compound, space group, system, theory, remark, result, lab value
tetragonal zinc orthotitanate, -, -, DD-PBE0, -, calculated widest gap near the Fermi level 4.550 eV; calculated gap between filled and empty levels 4.550 eV, "Zn2TiO4 (cubic inverse spinel, Fd-3m): optical gap 3.56 eV (direct Tauc plot, phase assigned within multiphase powder, diffuse reflectance Tauc plot)"
Y₄SiSeS₂, P2/m, -, LDA, doubtful: it includes the strain energy of another functional's geometry, formation energy -1.84 eV/atom, -
(010)-oriented Ge₉C surface, Cm, film thickness 3.9 Å, PBEsol, -, density of states within about 0.2 eV of the Fermi level 0.246 states/eV per atom, -
MgPd₃In₃, R3̄m, "Ag replacing In (AgIn), 1-in-12 replacement", rev-vdW-DF2, doubtful: it includes the strain energy of another functional's geometry, substitution energy 0.28 eV, -
PtAgCu₂, P4/mmm, "Pd replacing Ag (PdAg), 1-in-8 replacement", r2SCAN, -, lattice constant a 2.803 Å; lattice constant c 7.028 Å; mean distance from the doped site to its 12 nearest neighbours 2.708 Å; change in volume per atom -0.457 %, -
NiAu₂Sn₄, C2/m, -, MACE-MPA-0 (machine-learned potential), -, volume 22.8 Å³/atom, -
Ga₅AlP₄As₂, Pm, "Pb replacing Ga (PbGa) (site 3 of 5), 10% Pb-doped", HSE06, -, calculated widest gap near the Fermi level 0.808 eV; calculated gap between filled and empty levels 0.000 eV, -
Sn₂GeSiO₈, Imm2, "neutral O self-interstitial (Oᵢ), pure-element reservoirs, 36-atom supercell", r2SCAN, -, formation energy 2.29 eV, -
TiVO₃, R3̄, "Cl replacing O (Cl_O), 1-in-24 replacement", SCAN+rVV10, -, net spin moment of the cell 1 μB; largest spin moment on one atom 2.342 μB, -
La₅CoIn, P4/mmm, -, WC, -, density of states within about 0.4 eV of the Fermi level 1.208 states/eV per atom, -
Ti₄MoC₄N, R3̄m, "neutral H interstitial (Hᵢ), 40 atoms/cell", HSE06, -, density of states within about 0.4 eV of the Fermi level 0.208 states/eV per atom, -
HfTaNb, P3m1, "neutral Nb monovacancy (VNb), 27 atoms/cell", HSE06, -, density of states within about 0.4 eV of the Fermi level 0.943 states/eV per atom, -
RhIn₆, P4/mmm, "Zn replacing In (ZnIn) (site 1 of 3), 8.33% Zn-doped", PBEsol+DMFT, -, largest lasting moment of a d shell in the paramagnet 0.000 μB; largest instantaneous moment of a d shell 1.106 μB, -
(112̄0)-oriented CrIr surface, P6̄m2, film thickness 9.3 Å, r²SCAN+rVV10, "doubtful: the cells may be in different spin or electronic states, so their differences needn't come from the stated change", density of states within about 0.2 eV of the Fermi level 0.863 states/eV per atom, -
(100)-oriented FePt₂Ni₈ surface, C2/m, film thickness 12.3 Å, PBEsol+DMFT, -, calculated band gap 0.00 eV, -
NaCrSe₂, R3m, -, r2SCAN, -, net magnetic moment 0.75 μB/atom, "NaCrSe2 (R-3m): saturation moment per atom 0.75 μB (single crystal, in a saturating field, 2 K, SQUID magnetometry)"
Ru₃Rh, P6̄m2, "Co replacing Rh (CoRh) (site 2 of 2), 16.7% Co-doped", HSE06, -, density of states within about 0.4 eV of the Fermi level 0.708 states/eV per atom; spin polarisation near the Fermi level -0.04 %; largest spin moment on one atom 2.295 μB, -
Mn5B2Ge, Fmmm, "neutral Ge vacancy, 32-atom cell", PBEsol, -, density of states within about 0.4 eV of the Fermi level 0.901 states/eV per atom; spin polarisation near the Fermi level 25.50 %; net spin moment of the cell 29.7 μB; largest spin moment on one atom 1.730 μB, -
Ti₃In, Fm3̄m, -, HISS, -, density of states within about 0.2 eV of the Fermi level 0.429 states/eV per atom; spin polarisation near the Fermi level 5.14 %; largest spin moment on one atom 1.854 μB, -
(110)-oriented Mo₃Cr₄ surface, I4/mmm, film thickness 10.5 Å, r2SCAN, -, density of states within about 0.2 eV of the Fermi level 0.761 states/eV per atom, -
BeCdSe₂, I4̄2d, "Mg replacing Be (MgBe), 1-in-8 replacement", GW (G0W0@HSE06), -, calculated widest gap near the Fermi level 2.954 eV; calculated gap between filled and empty levels 2.954 eV, -
Sc₄Ir₃Ag, R3̄m, "neutral Ag-on-Ir antisite defect (AgIr) (14-fold site), 32 atoms/cell", HSE06, -, density of states within about 0.4 eV of the Fermi level 0.402 states/eV per atom, -
Ba₅Al₅Sn, P6̄m2, "Hg replacing Al (HgAl) (4-fold site), 1-in-20 replacement", r2SCAN, -, density of states within about 0.4 eV of the Fermi level 0.358 states/eV per atom, -
(100)-oriented CsCNSe surface, Pnma, film thickness 8.1 Å, PBEsol, -, electron affinity 1.53 eV, -